Computed values

| Compound | Space group | Functional | V/N [A^3/atom] | experiment |
|---|---|---|---|---|
| Sc₃Ni₄Ge₂Si₂ | Immm | r²SCAN | 14.6 | - |
| Ba₃Ag₂Ge₃ | Cmcm | r²SCAN | 29.8 | - |
| ζ-Cu₁₀Sb₃ | - | r²SCAN | 14.2 | - |
| CaRhIrO₆ | P3̄1c | r²SCAN | 12.7 | - |
| TiNiPd | C2/m | r²SCAN | 13.7 | - |
| Ca(ClO₂)₂ | Ccce | r2SCAN+rVV10 | 14.0 | volume = 14.84 Å³/atom (293 K, diffraction) |
| C10H10Cl2N2 | P-1 | r2SCAN+rVV10 | 10.6 | volume = 11.38 Å³/atom (297 K, diffraction) |
| Fe₂Pd₉Ag | P4/mmm | r²SCAN | 14.8 | - |
| BaGeSe₂ | C2/c | r2SCAN+rVV10 | 31.8 | - |
| MoAl₄ | Cm | r²SCAN | 15.8 | - |
| Nb₂WB₂ | P4/mbm | r²SCAN | 12.3 | - |
| Cs₂PuS₃ | P2₁/m | r2SCAN+rVV10 | 32.1 | - |
| C₁₂H₁₇AlK₄O₁₈ | P1̄ | r2SCAN+rVV10 | 10.0 | - |
| Ba3GaAlSi2 | Imm2 | r²SCAN | 31.1 | - |
| PaI₂Br₂ | Cmmm | r2SCAN+rVV10 | 39.8 | - |
| BaPtSb | P-6m2 | r2SCAN+rVV10 | 29.3 | - |
| CaZn₁₁Si | C2/m | r²SCAN | 15.4 | - |
| TlZnPuTe₃ | Cmcm | r2SCAN+rVV10 | 32.4 | - |
| Rb₂TaBr₅Cl | I4mm | r2SCAN+rVV10 | 31.5 | - |
| La₂PtSn₂ | C2/m | r²SCAN | 27.5 | - |
| K₂Ge₃Br₈ | C2/m | r2SCAN+rVV10 | 33.2 | - |
| K2WCl4F2 | C2/m | r2SCAN+U+rVV10 | 22.2 | - |
| NaSr₂AcTe₄ | P2/m | r2SCAN+rVV10 | 36.7 | - |
| HfNi4Au | F-43m | r²SCAN | 12.8 | - |
| Lu₅Ir₄Si₁₀ | P4/mbm | r²SCAN | 17.1 | - |
| Ba₂La₂CoTe₂O₁₂ | R3̄ | r2SCAN+U | 13.8 | - |
| RbZn₂InBr₆ | C2/c | r2SCAN+rVV10 | 32.5 | - |
| Cs₄Np₃O₁₀ | I4/mmm | r²SCAN | 18.4 | - |
| Fe6Co | R-3m | r²SCAN | 11.5 | - |
| Sr₂RuInN | P4/mmm | r²SCAN | 22.9 | - |
| Hf₂ZrRhAu₂Al₃ | Amm2 | r²SCAN | 17.8 | - |
| C₁₆H₁₃Cl₂N₃S | C2/c | r2SCAN+rVV10 | 10.7 | - |